{"compound": "SrTiPt2Ga", "space_group": "I-4m2", "system": "biaxially strained by -1% in the (001) plane", "method": "HISS", "lowest ω_opt(Γ) (< 0 if imaginary) [1/cm]": 95.05}
{"compound": "magnesium boron nitride (Mg3BN3)", "space_group": "P4/mmm", "system": "-1.2% [110] uniaxial strain", "method": "MS1", "V/N [Å³ per atom]": 10.6, "measured": "unstrained Mg3BN3 (P63/mmc): volume 12.46 Å³/atom (diffraction)"}
{"compound": "Ba2Bi2O2TeS2", "space_group": "C2/m", "method": "r2SCAN meta-GGA", "remark": "doubtful: the cell and its end members may not have kept one structure", "mixing energy relative to Ba2Bi2O2S3 and Ba2Bi2O2Te3 in the C2/m structure [meV/atom]": 28.26}
{"compound": "Ag2ZnGeS3Te", "space_group": "Cm", "system": "with the lattice vectors of Ag2ZnSnS3Te", "method": "MACE-MPA-0+D3(BJ) (machine-learned potential)", "remark": "without LO-TO splitting", "highest Γ-point phonon frequency [1/cm]": 308}
{"compound": "Sc2CuO4", "space_group": "P4/ncc", "method": "SevenNet-0 (machine-learned potential)", "remark": "not the ground state", "elastic stiffness constant C44 [GPa]": 60.92, "Poisson's ratio (Voigt–Reuss–Hill average)": 0.293, "longitudinal sound speed in the polycrystalline material [km/s]": 7.027, "shear sound speed (polycrystalline) [km/s]": 3.802, "Debye characteristic temperature from elastic data [K]": 562.7}
{"compound": "ZrHfC2", "space_group": "R3m", "method": "PBEsol0", "V/N [Å³ per atom]": 15.9}
{"compound": "Ru2PtGa4", "space_group": "I4/mmm", "method": "PET-OMat-S (machine-learned potential)", "remark": "without LO-TO splitting", "highest Γ-point phonon frequency [1/cm]": 248}
{"compound": "InSbS3", "space_group": "Cmc21", "method": "HSE06+D3(BJ)", "V/N [Å³ per atom]": 22.5}
{"compound": "2H-molybdenum ditelluride", "method": "HSE06 hybrid DFT", "computed band-gap energy [eV]": 1.13, "measured": "band gap 1.0 eV (indirect, bulk)"}
{"compound": "GaAl5N6", "space_group": "P3m1", "method": "r2SCAN meta-GGA", "V/N [Å³ per atom]": 10.6}
{"compound": "Co4Al4Si3Ge", "space_group": "I4mm", "method": "PBEsol+SOC", "DOS near E_F (about ±0.4 eV) [states/eV per atom]": 0.526}
{"compound": "Pb6S5", "space_group": "C2/m", "system": "biaxially strained by +2% in the (001) plane", "method": "PET-OMAD-S (machine-learned potential)", "E(ε) − E(0) [meV/atom]": 2.919, "direction-averaged in-plane stress σ_ip (positive for tension) [GPa]": 0.909}
{"compound": "scheelite hafnium germanate", "system": "+2.4% biaxial strain parallel to (001), zero out-of-plane strain", "method": "HSE06+BSE", "binding energy of the first direct exciton [eV]": 0.396, "lowest optically allowed excitonic transition energy [eV]": 5.434, "refractive index at 589 nm including excitonic effects": 2.134}
{"compound": "MnTe5", "space_group": "P2/m", "method": "GGA-PBEsol", "DOS near E_F (about ±0.4 eV) [states/eV per atom]": 0.445, "maximum local spin moment [μB]": 3.789}
{"compound": "ordered Sn0.25Si0.25Ge0.5", "space_group": "Fmm2", "method": "GGA-PBEsol", "DOS near E_F (about ±0.2 eV) [states/eV per atom]": 0.057}
{"compound": "Cd6S5Te", "space_group": "Cm", "method": "HSE06 hybrid DFT", "computed direct band gap [eV]": 1.156}
{"compound": "Sc3Cu4Si2", "space_group": "P-62m", "method": "PET-MAD-S 1.6 (machine-learned potential)", "incompressibility [GPa]": 106}
{"compound": "H2CdO2", "space_group": "Cm", "method": "MACE-MPA-0 (machine-learned potential)", "V/N [Å³ per atom]": 10.5, "measured": "volume 9.85 Å³/atom (diffraction)"}
{"compound": "GaB2", "space_group": "P6/mmm", "method": "PET-OMat-S (machine-learned potential)", "remark": "without LO-TO splitting", "highest Γ-point phonon frequency [1/cm]": 795}
{"compound": "In5GaAsPSb4", "space_group": "Cm", "method": "PET-MAD-S 1.6 (machine-learned potential)", "incompressibility [GPa]": 48}
{"compound": "Li4OCl2", "space_group": "I4/mmm", "method": "DFT-LDA", "computed direct band gap [eV]": 5.461}
{"compound": "In3Al3NP5", "space_group": "P3m1", "system": "pressurized to 1.5 GPa", "method": "HSE06 hybrid DFT", "computed band-gap energy [eV]": 0.34}
{"compound": "TiNi4", "space_group": "I4/m", "method": "r2SCAN meta-GGA", "DOS near E_F (about ±0.2 eV) [states/eV per atom]": 1.240}
{"compound": "TiSi3C4", "space_group": "R3m", "system": "at 16 GPa", "method": "PET-MAD-S 1.6 (machine-learned potential)", "direction-averaged lattice contribution to the thermal conductivity at room temperature [W m-1 K-1]": 210.4, "lattice contribution to the thermal conductivity normal to the c axis at room temperature [W m-1 K-1]": 271.3, "average lattice thermal conductivity of the isotopically pure crystal at room temperature [W m-1 K-1]": 251.4}